Within DFT-PBE, tetragonal CsSnICl2 [#123] is found to have a volume of 40.2 Å³ per atom.

orthorhombic Si2SnGe [#25] (superlattice, 2/2 stacking) was studied in GFN1-xTB (tight binding), where its volume equals 24.9 Å³ per atom.

tetragonal SrTiO3 [#99] was studied in DFT-PBE, where its volume equals 12.3 Å³ per atom. In experiments on SrTiO3 (Pm-3m), the volume is 11.85 Å³/atom (diffraction).

trigonal In2AlGaPAs3 [#156] (superlattice, 3/3 stacking) was studied in PET-MAD-S 1.6 (machine-learned potential), where its volume equals 24.9 Å³ per atom.

Within DFT (LDA), HfScN2 [P4/nmm] (2 + 2 superlattice) is found to have a volume of 11.0 Å³ per atom.

Within DFT (r2SCAN), monoclinic CdMg3Se2S2 [#6] (superlattice, 2/2 stacking) is found to have a volume of 25.0 Å³ per atom.

CuAgGa2O4 [P3m1] (1 + 1 superlattice) was studied in MACE-MPA-0 (machine-learned potential), where its volume equals 13.2 Å³ per atom.

Within PET-OMAD-S (machine-learned potential), tetragonal TaP2 [#139] is found to have a volume of 14.0 Å³ per atom.